Simulation summary

Task: estimate the DFT-HSE06 result for tetragonal Lu₃AgGa₂ (space group P4/mmm, no. 123).
Answer: lowest Γ-point phonon frequency excluding acoustic modes (imaginary reported as negative) 62.95 cm^-1

In the lab, NiWO4 (P2/c) shows a = 4.6, b = 5.666, c = 4.912 Å (powder X-ray diffraction, on the paper's own axes).
Q: What does DFT-HSE06 give for monoclinic NiWO₄ (space group P2/c, no. 13) (+1% biaxial strain in the (001) plane) (remark: not the ground state)?
A: The unit-cell parameter a is 4.661 Å, the b-axis length is 5.729 Å, the c-axis lattice parameter is 4.868 Å, the density is 7.832 g/cm3, the mean nearest-neighbour distance is 1.868 Å and the minimum distance from W to its nearest neighbors is 1.791 Å.

Q: What does r2SCAN+rVV10 give for monoclinic La₃FeRu₂Co₆ (space group C2/m, no. 12)?
A: The DOS within ~0.4 eV of EF is 0.792 states/eV per atom, the spin polarization near the Fermi level is -37.22 % and the max. atomic spin moment ms is 2.823 μB.

Measurements on unstrained PtIn2 (Fm-3m) find a volume of 21.37 Å³/atom (diffraction).
Task: estimate the r2SCAN+SOC result for fluorite-type PtIn₂ (+1.5% uniaxial strain along [110]).
Answer: atomic volume 21.9 Å^3/atom

Q: What does r2SCAN0+SOC give for rhombohedral Al₇As₃Sb₄ (space group R3m, no. 160)?
A: The calculated band gap is 1.78 eV.

Task: estimate the DFT-r2SCAN result for tetragonal YGaAs₂ (space group P-4m2, no. 115).
Answer: atomic volume 28.2 Å^3/atom

Task: estimate the PET-OMat-S (machine-learned potential) result for Sc2Co4BCSi2 (space group Amm2) (remark: without LO-TO splitting).
Answer: highest optical phonon frequency at Γ 538 cm^-1

Q: What does DFT-r2SCAN give for tetragonal CsK₃H₄ (space group I4/mmm, no. 139) (at 3 GPa)?
A: The unit-cell parameter a is 5.584 Å, the c-axis lattice parameter is 11.05 Å, the density is 2.451 g/cm3, the mean nearest-neighbour distance is 2.695 Å, the minimum distance from Cs to its nearest neighbors is 2.792 Å and the longest Cs–neighbour distance in the first coordination sphere is 2.952 Å.

Q: What does r2SCAN+D3(BJ)-ATM give for tetragonal AgCd₂AlTe₄ (space group I-42m, no. 121) (at 1.5 GPa)?
A: The average ε∞ is 7.517 and the static refractive index n(0) averaged over directions is 2.742.

Task: estimate the DFT-PBEsol result for tetragonal AlB₄N₅ (space group I-4m2, no. 119) (+1% uniaxial strain along [110]).
Answer: atomic volume 6.7 Å^3/atom

Task: estimate the DFT-r2SCAN result for trigonal Ca₃Zn₅S₅Se₃ (space group P3m1, no. 156).
Answer: average ε∞ 5.000 and static refractive index n(0) averaged over directions 2.236

Q: What does DFT-PBEsol give for monoclinic Ag₂PbBr₄ (space group C2/m, no. 12) (-0.75% biaxial strain in the (010) plane)?
A: The lowest Γ-point phonon frequency excluding acoustic modes (imaginary reported as negative) is 11.20 cm^-1.

Q: What does DSH give for hexagonal SrZnOS (space group P6₃mc, no. 186)?
A: The calculated band gap is 4.62 eV.

Task: estimate the DFT-r2SCAN result for CsKLi2Cl4 (space group Cmmm).
Answer: frequency of the highest optical mode at Γ in the computed cell 219.2 cm^-1

Q: What does mBJ give for InAsO4 (space group I41/a) (on the lattice of BiAsO4)?
A: The calculated lowest direct band-gap energy E_dir is 2.401 eV.

Task: estimate the optB88-vdW result for rhombohedral Mg₃Zn₄O₇ (space group R3m, no. 160) (+3% biaxial strain in the (0001) plane, other dimensions held).
Answer: calculated band gap 1.29 eV

Q: What does DFT-PBEsol give for tetragonal MgZnO₂ (space group P-4m2, no. 115)?
A: The atomic volume is 11.8 Å^3/atom.

Q: What does DFT-r2SCAN give for ZnGaAlS2O2 (space group C2)?
A: The atomic volume is 16.4 Å^3/atom.

Q: What does AM05 give for triclinic ZnGaAlSeS₂Te (space group P1, no. 1)?
A: The calculated band gap is 1.52 eV.

Task: estimate the DFT-r2SCAN result for orthorhombic Cd₂ZnSe₃ (space group Cmc2₁, no. 36) (on the lattice of Cd2ZnS3).
Answer: mean nearest-neighbour distance 2.446 Å and average of the 4 shortest interatomic distances from the Se site 2.479 Å

Task: estimate the MACE-MPA-0 (machine-learned potential) result for tetragonal MgScHf (space group P4/nmm, no. 129).
Answer: bulk modulus 53 GPa

Task: estimate the DFT-PBEsol result for rhombohedral SrCu (space group R-3m, no. 166).
Answer: atomic volume 29.8 Å^3/atom

Task: estimate the DD-r2SCANH result for Ba2SrWO6 (space group Fm-3m) (on the lattice of Ba2SrSeO6).
Answer: calculated lowest direct band-gap energy E_dir 5.403 eV

In the lab, unstrained Cu2ZnSiTe4 (tetragonal, I-42m) shows a band gap of 1.47 eV.
Task: estimate the DFT-PBEsol result for stannite Cu₂ZnSiTe₄ (space group I-42m, no. 121) (-0.75% uniaxial strain along [110]).
Answer: calculated lowest direct band-gap energy E_dir 0.247 eV

Task: estimate the DFT-r2SCAN result for triclinic SnZrSiGeO₇ (space group P1, no. 1) (remark: without LO-TO splitting).
Answer: highest optical phonon frequency at Γ 956 cm^-1

When BaAl2S4 (cubic, Pa-3) is measured, the band gap is 4.1 eV.
Task: estimate the DFT-HSE06 result for tetragonal BaAl₂S₄ (space group I422, no. 97).
Answer: calculated lowest direct band-gap energy E_dir 4.953 eV

Task: estimate the DFT-r2SCAN result for orthorhombic HfTaWMo (space group Cmm2, no. 35) (on the lattice of TiTaWMo).
Answer: mean nearest-neighbour distance 2.707 Å and average of the 14 shortest interatomic distances from the Hf site 2.978 Å

Task: estimate the DFT-r2SCAN result for Sn2Pb3Se2Te3 (space group R3m) (-2.4% uniaxial strain along [1-100], other dimensions held).
Answer: mean nearest-neighbour distance 3.076 Å, minimum distance from Se to its nearest neighbors 2.967 Å and longest Se–neighbour distance in the first coordination sphere 3.118 Å

Task: estimate the MS-B86bl result for trigonal ScInAlN₃ (space group P3m1, no. 156).
Answer: ΔEf -0.76 eV atom⁻¹

Task: estimate the mTASK result for Ag2HgGeS2Te2 (space group C2) (-4.5% uniaxial strain along [010]).
Answer: calculated lowest direct band-gap energy E_dir 0.703 eV

Task: estimate the DFT-r2SCAN result for orthorhombic LaBiAl₂O₆ (space group Imm2, no. 44) (-3% uniaxial strain along [100]).
Answer: lowest Γ-point phonon frequency excluding acoustic modes (imaginary reported as negative) 64.42 cm^-1

Task: estimate the optB88-vdW result for NaLaScNbO6 (space group R3).
Answer: harmonic mean of the directional hole effective masses 2.109 m_e